Crystal & Symmetry & Case & Method & Mean atomic volume [Å³ per atom] & experiment \\
\hline
tetragonal YSi₂ & - & - & r2SCAN+SOC & 19.2 & YSi2 (P6/mmm): volume 17.53 Å³/atom (diffraction) \\
Nb₂MoNi & P4/mmm, No. 123 & - & r2SCAN-L & 15.7 & - \\
Sr₂Ca₂MgCdAs₂Sb₂ & Cm, No. 8 & - & HSE06 & 29.7 & - \\
Hf₂NiGa₃ & R3̄m, No. 166 & - & SevenNet-0 (machine-learned potential) & 15.9 & - \\
LaYIn₂S₆ & Pmn2₁, No. 31 & - & r2SCAN+SOC & 22.9 & - \\
MgCu2SiSe4 & I-42m & - & r²SCAN & 21.9 & MgCu2SiSe4 (Pmn21): volume 21.98 Å³/atom (293 K, diffraction) \\
AgGaSTe & I2₁2₁2₁, No. 24 & - & HSE06 & 26.0 & - \\
Li6As2O6SeS & R3 & - & PBEsol & 14.4 & - \\
Co₂HfGa & P4/mmm, No. 123 & - & r2SCAN+rVV10 & 13.3 & - \\
ZrP2O6F2 & P-3m1 & - & HSE06+D3(BJ) & 13.7 & - \\
Co₂Zn₂Ge & P3̄m1, No. 164 & - & optPBE-vdW & 13.9 & - \\
WC-type ZrTe & - & -1.5% uniaxial strain along [11-20] & OFR2 & 23.5 & unstrained ZrTe (P-6m2): volume 23.68 Å³/atom (diffraction) \\
BaSr₂Mg & Fm3̄m, No. 225 & - & HSE06 & 46.1 & - \\
tetragonal AgInSe₂ & - & - & WC & 28.1 & volume 27.00 Å³/atom (diffraction) \\
gamma-Si3N4 & Fd-3m & - & r2SCAN+D3(BJ) & 8.2 & Si3N4 (P63/m): volume 10.40 Å³/atom (295 K, diffraction) \\
Ta3Nb4 & I4/mmm & +1.5% biaxial strain in the (110) plane & PET-OMat-S (machine-learned potential) & 18.4 & - \\